crystal, space group, system, functional, remark, result, measured
ZnMgO2, #156, -2.25% uniaxial strain along [11-20], rigid-ion Morse (force field), -, total energy per atom referenced to zero strain 1.835 meV/atom; uniaxial normal stress (compression negative) -2.244 GPa, -
Zr3Hf2Se10, #12, +1.5% uniaxial strain along [010], PET-OMAD-S (machine-learned potential), -, average volume per atom 21.3 Å³/atom, -
AlLaO3, #63, -, DFT (LDA), doubtful: it includes the strain energy of another functional's geometry, E_f -3.55 eV per atom, "AlLaO3 (perovskite, R-3c): formation enthalpy -1801.6 kJ/mol (298 K)"
Sn2Si4C5Ge, P3m1, +1.2% biaxial strain in the (10-10) plane, DFT-r2SCAN, -, average volume per atom 14.0 Å³/atom, -
SnZrPb2O6, #38, at 9 GPa, DFT-r2SCAN, -, d_max from O to its first coordination shell 2.117 angstrom; volume change -5.456 %, -
InSc5N6, #65, -, DFT-PBEsol, -, E_f -1.70 eV per atom, -
ZnCdTe2, #160, -, WC, without LO-TO splitting, maximum zone-center phonon frequency (no LO-TO splitting) 182 cm-1, -
ilmenite-type SnZnO3, #148, +0.5% biaxial strain in the (0001) plane, rigid-ion Morse (force field), without LO-TO splitting, maximum zone-center phonon frequency (no LO-TO splitting) 750 cm-1, -
SnSb, #187, on the lattice of PbSb, DFT-PBE, -, calculated VBM–CBM gap 0.00 eV, "unstrained SnSb (alloy, R-3m): band gap 0 eV (metallic, no gap)"
β-Ge3N4, P63/m, +1.5% uniaxial strain along [0001], DFT-PBEsol, -, unit-cell parameter a 8.067 angstrom; lattice constant c 3.144 angstrom; crystallographic density Dx 5.133 g/cm^3; mean NN distance 1.850 angstrom; minimum first-shell distance around Ge 1.843 angstrom; d_max from Ge to its first coordination shell 1.859 angstrom, "unstrained Ge3N4 (rhombohedral, R-3): density 5.25 g/cm³ (pycnometry); unstrained Ge3N4 (β, P63/m): a = 8.038, c = 3.074 Å"
h-WO3, #191, -, DFT-PBEsol, -, average volume per atom 15.0 Å³/atom, volume 14.99 Å³/atom (diffraction)
SnGe, #12, "+4.5% biaxial strain in the (010) plane, other dimensions held", DFT-PBE, -, DOS near EF (about ±0.2 eV) 0.515 states/eV per atom; total energy per atom referenced to zero strain 34.41 meV/atom; average of the two in-plane principal stresses (tension taken as positive) 4.303 GPa, -
ZnCuRh4O8, F-43m, -, DFT-PBEsol, -, DOS near EF (about ±0.4 eV) 0.395 states/eV per atom, -
TaSSe, -, "nanosheet, +4% biaxial strain in its plane", DFT-r2SCAN, -, calculated VBM–CBM gap 0.00 eV, -
AlCuPtRh, #216, at 3 GPa, DFT-PBE, -, DOS near EF (about ±0.2 eV) 0.738 states/eV per atom; avg. Fermi velocity vF 3.778 10⁵ m/s, -
TaZrTe4, #164, -, DFT (LDA), -, average volume per atom 25.9 Å³/atom, -
fcc Fe, -, -, SevenNet-l3i5 (machine-learned potential), not the ground state, bulk modulus B0 123 GPa, "bulk modulus 127 GPa (fcc, zero-pressure term of linear pressure fit, synchrotron X-ray diffraction)"
AlGa5As6, #146, -, PBE+D4, -, hole effective mass (harmonic mean over directions) 0.075 m₀, -
Hf2ZrS6, P-3m1, -, DFT (LDA), -, hole effective mass (harmonic mean over directions) 0.614 m₀, -
beta-Sn, #141, -1% biaxial strain in the (001) plane, PW91, without LO-TO splitting, maximum zone-center phonon frequency (no LO-TO splitting) 129 cm-1, "unstrained Sn (beta-Sn, body-centred tetragonal, I41/amd): highest zone-centre phonon 125.1 cm⁻¹ (300 K, Raman scattering)"
InScYN3, #156, -1% uniaxial strain along [0001], DFT-PBEsol, -, mean ε_trans 0.216 %, -
Sc5GaN6, #187, -, DFT-PBEsol, -, electron effective mass 0.51 m₀, -
Ti3GeO8, #6, -2% uniaxial strain along [010], DFT-PBEsol, "doubtful: the k-points may have missed a band edge, or a crossing of bands", electron effective mass 1.95 m₀, -
TaSb2PO10, #38, -, PET-OMat-S (machine-learned potential), -, lowest zone-center optical phonon frequency (negative if imaginary) -244.5 cm-1, -
ZrTiBa2O6, #123, -, DFT-r2SCAN, -, E_f -3.49 eV per atom, -
Al2In4PSb5, #156, -, DFT-HSE06, -, calculated VBM–CBM gap 0.00 eV, -
Ag3Pt, #58, -, DFT-PBE, -, DOS near EF (about ±0.2 eV) 0.370 states/eV per atom, -
NbN, #109, -, DFT (LDA), -, average volume per atom 10.5 Å³/atom, NbN (Fm-3m): volume 10.47 Å³/atom (diffraction)
Hf3PbBa2O9, #123, +1.5% biaxial strain in the (110) plane, HSE06@PBE, -, calculated VBM–CBM gap 4.62 eV, -
B2NP, #187, -, PBE+D3(BJ), -, E_f 0.16 eV per atom, -
Ga5InP3As3, #8, -0.75% biaxial strain in the (001) plane, DFT-r2SCAN, -, average volume per atom 22.3 Å³/atom, -
geikielite (TiMgO3), -, -, DFT (LDA), -, average volume per atom 9.9 Å³/atom, volume 10.26 Å³/atom (diffraction)